WC run on AgTlSiSe₄ in #82 finished: volume = 25.2 Å³/atom
HSE12 run on BeHg₃Te₄ in #121 finished: calculated smallest direct gap = 1.036 eV
GGA-PBEsol run on Cu3TaS2Te2 in Cmm2 finished: calculated smallest direct gap = 1.627 eV
HSE run on Pb₃Cd₂S₃Te₂ in #160 finished: calculated smallest direct gap = 1.380 eV
WC run on Ga₃AlAs₂Bi₂ in #35, constrained to the Ga₃AlAs₂Sb₂ lattice finished: density of states within about 0.2 eV of the Fermi level = 0.027 states/eV per atom
HSE run on ordered W₀.₅Mo₀.₅O₃ in #160, at a pressure of 4 GPa finished: calculated band gap = 3.34 eV
r²SCAN+rVV10 run on SnTiO₃ in #11, (010) in-plane biaxial strain of -2.4% finished: energy relative to the unstrained cell = 4.577 meV/atom, mean in-plane stress, positive in tension = -2.330 GPa
PET-OMAD-S (machine-learned potential) run on bcc Mo, (110) in-plane biaxial strain of +0.8% finished: volume = 15.4 Å³/atom [measured: unstrained Mo (Im-3m): volume = 15.57 Å³/atom (diffraction)]
GGA-PBEsol run on ordered TaW₀.₅Mo₀.₅ in #225 finished: electron-phonon coupling constant λ = 0.259, electrons' mean free path at 300 K = 15.86 nm
WC run on Nb3VP4 in P3m1 finished: volume = 15.4 Å³/atom
HLE16 run on FrLuSe2 in P63/mmc finished: electron effective mass = 0.64 m_e
PBEsol+D3(BJ)+SOC run on InTeS in Cmcm, at 1.5 GPa finished: density of states within about 0.2 eV of the Fermi level = 0.252 states/eV per atom
optB86b-vdW run on ordered W₀.₆₂₅Mo₀.₃₇₅ in #123 finished: volume = 15.7 Å³/atom
HISS+SOC run on Cd2PtAg in P4/mmm, on the lattice of Mg2PtAg finished: density of states within about 0.2 eV of the Fermi level = 0.244 states/eV per atom, mean Fermi velocity = 11.83 10⁵ m/s
r²SCAN run on TiGaAl₂ in #139 finished: density of states within about 0.2 eV of the Fermi level = 0.370 states/eV per atom, mean Fermi velocity = 5.602 10⁵ m/s, Drude plasma energy (mean over directions) = 4.609 eV, Drude plasma energy (in the basal plane) = 4.787 eV, Drude plasma energy (along c) = 4.229 eV, resistivity times mean free path, ρλ (mean over directions) = 14.07 10⁻¹⁶ Ω m²
Stillinger-Weber (force field) run on Cd4ZnSe5 in I-4m2 finished: shear modulus (Hill average) = 30.36 GPa, Young's modulus (Hill average) = 77.10 GPa, elastic constant C11 = 102.8 GPa, elastic constant C12 = 28.24 GPa, elastic constant C13 = 38.24 GPa, elastic constant C33 = 87.36 GPa
Hartree-Fock run on Li₂Nb₂Se₃S in #156, -1.5% uniaxial strain parallel to [11-20] finished: calculated band gap = 5.51 eV
GGA-PBEsol run on Be₃CdZn₃S₇ in #160 finished: formation energy = -0.85 eV/atom
HSE run on ScSi in Pnma finished: calculated band gap = 0.00 eV [measured: ScSi (Cmcm): band gap = 0 eV (metallic, no gap)]
PET-MAD-S 1.6 (machine-learned potential) run on V₅Pd in #65 finished: volume = 13.5 Å³/atom
AK13 run on PbCd₃Se₂Te₂ in #38 finished: electron effective mass = 0.38 m_e
r²SCAN run on BaLaAg₂Zn₂ in #164 finished: volume = 26.4 Å³/atom
PET-OMat-S (machine-learned potential) run on CaZrBi₂ in #166 finished: lowest optical phonon at the zone centre (negative if imaginary) = 83.73 cm⁻¹
r²SCAN run on Gd₂Si₂O₇ in #12, (100) in-plane biaxial strain of +1.5% finished: magnetic moment = 1.27 μB/atom
GGA-PBEsol run on InScGaB₂N₅ in #8 finished: formation energy = -0.62 eV/atom
DFT-LDA run on CsTiO₆I in #149 (remark: doubtful: it includes the strain energy of another functional's geometry) finished: formation energy = -1.94 eV/atom
GGA-PBEsol run on Sr₂YInAg₂Se₆ in #8 finished: transverse speed of sound in a polycrystal = 1.948 km/s, elastic Debye temperature = 222.7 K
PBEsol+DMFT run on La₂Mn₂O₃Se₂ in #139 finished: largest lasting moment of a d shell in the paramagnet = 4.779 μB, largest instantaneous moment of a d shell = 4.802 μB
HSE run on Li₂TlAsTe₄ in #121 finished: formation energy = -0.46 eV/atom
r²SCAN run on Ta₃NbW₂Mo₂ in #25 finished: density of states within about 0.2 eV of the Fermi level = 0.690 states/eV per atom
HSE run on PdAu₂Zn₂ in #166 (remark: without LO-TO splitting) finished: highest zone-center phonon = 175 cm-1
PET-OMAD-S (machine-learned potential) run on Cu₂InGaS₄ in #82 finished: bulk modulus = 77 GPa